Calculated properties

monoclinic AgAlSe2O8 (C2/m), at 2 GPa by DFT-HSE06 → theoretical VBM–CBM gap 3.91 eV
ferrocene (C10H10Fe) (P2_1/c), at 4 GPa by rVV10 → theoretical VBM–CBM gap 2.57 eV
tetragonal InBiNb2O8 (I-4) by mBJ → theoretical VBM–CBM gap 2.75 eV
cubic Mo6SnPb (Pm-3), +0.75% biaxial strain in the (001) plane by DFT-PBEsol → theoretical VBM–CBM gap 0.00 eV
rhombohedral B3N2As (R32) by DFT-HSE06 → theoretical VBM–CBM gap 1.91 eV
trigonal Rh2In2Sn (P-3m1) by DFT-HSE06 → theoretical VBM–CBM gap 0.00 eV
monoclinic BaCaAl4O8 (Pm), -1.5% biaxial strain in the (100) plane by HSE12 → theoretical VBM–CBM gap 6.61 eV
monoclinic ordered PbSe0.5Te0.5 (Cm) by B3LYP → theoretical VBM–CBM gap 1.34 eV [measured: PbSe0.5Te0.5 (alloy, Fm-3m): band gap 0.3 eV (300 K, optical gap)]
rhombohedral CsMnF6 (R-3m), on the lattice of CsReF6 by AM05+SOC → theoretical VBM–CBM gap 0.00 eV
monoclinic CdGa4Se7 (C2/c) by B3PW91 → theoretical VBM–CBM gap 1.28 eV
ScNi3Ga2 (P63/mmc), -2% uniaxial strain along [0001] by DFT-HSE06 → theoretical VBM–CBM gap 0.00 eV
orthorhombic GaAlPAs (Pmm2), +2.25% biaxial strain in the (100) plane by DD-RSH-CAM → theoretical VBM–CBM gap 1.71 eV
orthorhombic Zr2P2Te (Immm) by DFT-PBEsol → theoretical VBM–CBM gap 0.00 eV
GeF4 (C2/c), +2% biaxial strain in the (010) plane by GAM → theoretical VBM–CBM gap 5.91 eV
trigonal LaIrCoO6 (P312), at 8 GPa by DFT-HSE06 (remark: doubtful) → theoretical VBM–CBM gap 0.91 eV
C3F5AuClN (P21/m) by rVV10 → theoretical VBM–CBM gap 2.76 eV
Na3BrI2 (Cm), P1 order by DFT-HSE06 → theoretical VBM–CBM gap 4.67 eV
HfTaNbN3 (P3m1) by DFT (LDA) → theoretical VBM–CBM gap 0.00 eV
tetragonal K2CaTa2O7 (I4/mmm) by DFT-PBEsol → theoretical VBM–CBM gap 2.00 eV
rhombohedral InGaPSb (R3m) by DFT-HSE06 → theoretical VBM–CBM gap 0.00 eV
tetragonal Ru4CuAl5 (P4/mmm), +3% uniaxial strain along [100], other dimensions held by DFT-r2SCAN → theoretical VBM–CBM gap 0.00 eV
trigonal InAl3Sb3As (P3m1) by SCAN+rVV10 → theoretical VBM–CBM gap 0.00 eV
trigonal Ga6NP4As (P3m1), at 7.5 GPa by optPBE-vdW → theoretical VBM–CBM gap 0.00 eV
monoclinic C8H20Cl4Se2Sn (P2_1/c) by r²SCAN+D3(BJ) → theoretical VBM–CBM gap 3.06 eV
orthorhombic LaPd (Pnma), on the lattice of PuPd by PBEsol+SOC → theoretical VBM–CBM gap 0.00 eV
rhombohedral ordered Mg0.25Zn0.75S (R3m) by r²SCAN+D3(BJ) → theoretical VBM–CBM gap 2.78 eV [measured: Mg0.25Zn0.75S (alloy, P63mc): band gap 3.95 eV (film, 300 K, optical transmission)]
Pt7NiGe4 (C2/m), on the lattice of Co7NiGe4 by DFT-HSE06 (remark: doubtful: it relaxed to a cell whose proportions differ from the given one's by over 8%) → theoretical VBM–CBM gap 0.00 eV
rhombohedral Al4B3P3As4 (R3m), +1.5% uniaxial strain along [0001] by DFT-HSE06 → theoretical VBM–CBM gap 1.11 eV
rhombohedral PtCoPb2O6 (R-3) by DFT-HSE06 → theoretical VBM–CBM gap 0.00 eV
tetragonal Sc3Cd2In (P4/mmm) by HSE03 → theoretical VBM–CBM gap 0.00 eV
InAl3BP5 (Cm) by GW (G₀W₀@HSE06) → theoretical VBM–CBM gap 2.03 eV
orthorhombic TeOI2 (Pmmn) by HSEsol → theoretical VBM–CBM gap 1.74 eV